DFT results

r2SCAN meta-GGA predicts that TiNb$_{2}$Fe$_{6}$Sn$_{3}$ (Immm, no. 71) has a G-modulus of 81 GPa and a Young's modulus (Y) of 205 GPa.
r2SCAN meta-GGA gives Co$_{3}$Pt$_{2}$O$_{7}$ (P$\bar{3}$c1, no. 165) a G-modulus of 106 GPa and a Young's modulus (Y) of 274 GPa.
r2SCAN meta-GGA gives Ca7Ru2O12 (R32) a G-modulus of 58 GPa and a Young's modulus (Y) of 147 GPa.
r2SCAN meta-GGA gives Mn$_{4}$Pd$_{3}$Zn (Pmmm, no. 47) a G-modulus of 59 GPa and a Young's modulus (Y) of 153 GPa.
r2SCAN+rVV10 gives Cd4AsPBr2 (I-42m) a G-modulus of 12 GPa and a Young's modulus (Y) of 34 GPa.
r2SCAN meta-GGA gives Fe$_{2}$Ge (Pbcm, no. 57) a G-modulus of 35 GPa and a Young's modulus (Y) of 96 GPa.
r2SCAN meta-GGA gives FeCoNi$_{4}$ (Pmmm, no. 47) a G-modulus of 98 GPa and a Young's modulus (Y) of 255 GPa.
r2SCAN meta-GGA gives Al$_{2}$Ge$_{2}$O$_{7}$ (P2/m, no. 10) a G-modulus of 120 GPa and a Young's modulus (Y) of 302 GPa.
r2SCAN meta-GGA predicts that HfNbC$_{2}$ (R$\bar{3}$m, no. 166) has a G-modulus of 208 GPa and a Young's modulus (Y) of 501 GPa.
r2SCAN meta-GGA predicts that magnesium metasilicate post-perovskite (Cmcm, no. 63) has a G-modulus of 130 GPa and a Young's modulus (Y) of 326 GPa. Experimentally, MgSiO3 (orthorhombic perovskite (Pbnm), Pnma) has a shear modulus of 175 GPa (300 K, Brillouin light scattering). Experimentally, MgSiO3 (phase not stated) has a Young's modulus of 90 GPa (ceramic).
r2SCAN+U gives BeTi$_{2}$O$_{4}$ (P2$_{1}$/c, no. 14) a G-modulus of 87 GPa and a Young's modulus (Y) of 228 GPa.
r2SCAN meta-GGA gives MnFeB4 (Cmmm) a G-modulus of 133 GPa and a Young's modulus (Y) of 329 GPa.
DFT (PBEsol) gives Fe$_{7}$Al$_{8}$ (P4/mmm, no. 123) a G-modulus of 92 GPa and a Young's modulus (Y) of 232 GPa.
r2SCAN+U predicts that BaLaFe$_{3}$O$_{7}$ (P2$_{1}$, no. 4) has a G-modulus of 36 GPa and a Young's modulus (Y) of 97 GPa.
r2SCAN+U gives NaVSO3F4 (P21/m) a G-modulus of 8 GPa and a Young's modulus (Y) of 21 GPa.
r2SCAN meta-GGA predicts that Nb$_{2}$Fe$_{3}$Co (R$\bar{3}$m, no. 166) has a G-modulus of 91 GPa and a Young's modulus (Y) of 232 GPa.
r2SCAN meta-GGA gives MnCoP (Pnma, no. 62) a G-modulus of 114 GPa and a Young's modulus (Y) of 281 GPa.
r2SCAN meta-GGA predicts that LuFeSi$_{2}$ (Cmcm, no. 63) has a G-modulus of 65 GPa and a Young's modulus (Y) of 167 GPa.
r2SCAN+rVV10 predicts that KLiS (P4/nmm, no. 129) has a G-modulus of 19 GPa and a Young's modulus (Y) of 49 GPa.
r2SCAN meta-GGA predicts that NaNbO$_{3}$ (sodium niobate) (I4/m, no. 87) has a G-modulus of 15 GPa and a Young's modulus (Y) of 40 GPa.
r2SCAN+rVV10 predicts that CdBr$_{2}$ (cadmium bromide) (Pnnm, no. 58) has a G-modulus of 13 GPa and a Young's modulus (Y) of 34 GPa.
DFT (PBEsol) gives Zr$_{12}$Co$_{4}$C$_{11}$N (Pmmm, no. 47) a G-modulus of 137 GPa and a Young's modulus (Y) of 340 GPa.
r2SCAN+U gives La$_{4}$Cu$_{4}$O$_{9}$ (Pm, no. 6) a G-modulus of 28 GPa and a Young's modulus (Y) of 77 GPa.
r2SCAN+U gives Cu2CdMnIn2O6 (Pm) a G-modulus of 29 GPa and a Young's modulus (Y) of 80 GPa.
r2SCAN+U predicts that LaCuO$_{3}$ (Fd$\bar{3}$m, no. 227) has a G-modulus of 42 GPa and a Young's modulus (Y) of 114 GPa.
r2SCAN meta-GGA gives SiCl$_{4}$ (silicon tetrachloride) (Pbcn, no. 60) a G-modulus of 2 GPa and a Young's modulus (Y) of 4 GPa.
r2SCAN+U gives FeTi2O6 (P42/mnm) a G-modulus of 89 GPa and a Young's modulus (Y) of 231 GPa.
r2SCAN meta-GGA gives BCN (P-3m1) a G-modulus of 419 GPa and a Young's modulus (Y) of 926 GPa.
r2SCAN+rVV10 predicts that Mo$_{5}$O$_{14}$F$_{2}$ (Cm, no. 8) has a G-modulus of 46 GPa and a Young's modulus (Y) of 110 GPa.
r2SCAN meta-GGA predicts that LaTm3Se3S3 (I213) has a G-modulus of 25 GPa and a Young's modulus (Y) of 64 GPa.
r2SCAN+U predicts that Li$_{2}$LaCu$_{3}$Ru$_{2}$O$_{12}$ (Pn$\bar{3}$, no. 201) has a G-modulus of 76 GPa and a Young's modulus (Y) of 191 GPa.
r2SCAN meta-GGA predicts that CaCoC (P42/mmc) has a G-modulus of 52 GPa and a Young's modulus (Y) of 131 GPa.